At the PBE level, Ni$_{3}$Bi$_{4}$ (C2/m) (under biaxial strain of +3% in the (001) plane) shows a cell volume per atom of 22.0 Å^3/atom.
At the PBEsol level, RbH$_{2}$PO$_{3}$Te (Cm) shows a cell volume per atom of 17.3 Å^3/atom.
Measurements on CoTi2 (Fd-3m) find a volume of 12.70 Å³/atom (diffraction). At the MACE-MPA-0 (machine-learned potential) level, CoTi$_{2}$ (Fm$\bar{3}$m) shows a cell volume per atom of 15.9 Å^3/atom.
According to PBEsol, Ti3Ge2Si (P63/mmc) has a cell volume per atom of 17.0 Å^3/atom.
At the PBEsol level, TiMoAlC (P$\bar{3}$m1) (under an applied pressure of 2 GPa) shows a cell volume per atom of 13.1 Å^3/atom.
When unstrained CdSe (P63mc) is measured, the volume is 28.05 Å³/atom (diffraction). According to rev-vdW-DF2, wurtzite cadmium(II) selenide (P6$_{3}$mc) (ε_[0001] = +1%, uniaxial) has a cell volume per atom of 29.9 Å^3/atom.
In experiments on Bi2Se3 (R-3m), the volume is 28.38 Å³/atom (diffraction). According to PBEsol+D3, rhombohedral Bi2Se3 (R-3m) has a cell volume per atom of 27.1 Å^3/atom.
In experiments on YIn3 (Pm-3m), the volume is 24.33 Å³/atom (diffraction). According to CHGNet 0.3.0 (machine-learned potential), AuCu3-type YIn$_{3}$ (Pm$\bar{3}$m) has a cell volume per atom of 25.2 Å^3/atom.
At the SevenNet-l3i5 (machine-learned potential) level, CrFe$_{2}$ (Fmmm) (under biaxial strain of +1% in the (001) plane) (remark: doubtful: it relaxed to a cell whose proportions differ from the given one's by over 8%) shows a cell volume per atom of 11.3 Å^3/atom.
At the SevenNet-0 (machine-learned potential) level, Ca3In2As4 (Pnnm) shows a cell volume per atom of 26.4 Å^3/atom.
Measurements on unstrained Si3N4 (P63/m) find a volume of 10.42 Å³/atom (diffraction). At the PET-OMAD-S (machine-learned potential) level, willemite-II trisilicon tetranitride (I$\bar{4}$3d) (ε_[111] = -2%, uniaxial) shows a cell volume per atom of 9.5 Å^3/atom.
According to PBEsol, RuPt3Ni4Si8 (Pm) has a cell volume per atom of 13.3 Å^3/atom.
At the PBE level, SnAsF (F$\bar{4}$3m) (under an applied pressure of 3 GPa) shows a cell volume per atom of 19.4 Å^3/atom.
When NaF (Fm-3m) at ambient pressure is measured, the volume is 12.44 Å³/atom (303 K, diffraction). At the r2SCAN+rVV10 level, rock-salt sodium fluoride (under an applied pressure of 3 GPa) shows a cell volume per atom of 11.3 Å^3/atom.
Experimentally, CsF (Fm-3m) at ambient pressure has a volume of 27.11 Å³/atom (diffraction). According to AM05, B1 caesium fluoride (under an applied pressure of 4 GPa) has a cell volume per atom of 24.2 Å^3/atom.
Measurements on unstrained GaSe (P63/mmc) find a volume of 24.13 Å³/atom (diffraction). According to PBE+D3(BJ), gamma-gallium monoselenide (under biaxial strain of +1% in the (0001) plane) has a cell volume per atom of 24.9 Å^3/atom.
At the r2SCAN level, TaGe (F$\bar{4}$3m) shows a cell volume per atom of 24.6 Å^3/atom.
Experimentally, SrCoO3 (Pm-3m) has a volume of 11.23 Å³/atom (diffraction). According to PBE, cubic perovskite SrCoO3 (Pm-3m) has a cell volume per atom of 11.3 Å^3/atom.
At the r2SCAN+rVV10 level, HfSnS$_{4}$ (P$\bar{3}$m1) shows a cell volume per atom of 22.6 Å^3/atom.
According to PBEsol, ScLaBiFeO$_{6}$ (R3) (remark: not the ground state) has a cell volume per atom of 12.8 Å^3/atom.
At the PET-OMat-S+D3(BJ) (machine-learned potential) level, SnGa$_{2}$O$_{4}$ (Ama2) shows a cell volume per atom of 15.1 Å^3/atom.
At the rigid-ion Morse (force field) level, Ba2TiSnO6 (P4/mmm) (+3% uniaxial strain along [110]) shows a cell volume per atom of 13.7 Å^3/atom.
At the PBEsol level, NaLaTi2O6 (P4/mmm) shows a cell volume per atom of 11.6 Å^3/atom.
In the lab, TaC (Fm-3m) shows a volume of 11.04 Å³/atom (diffraction). According to PET-MAD-S 1.6 (machine-learned potential), rock-salt tantalum(IV) carbide has a cell volume per atom of 11.1 Å^3/atom.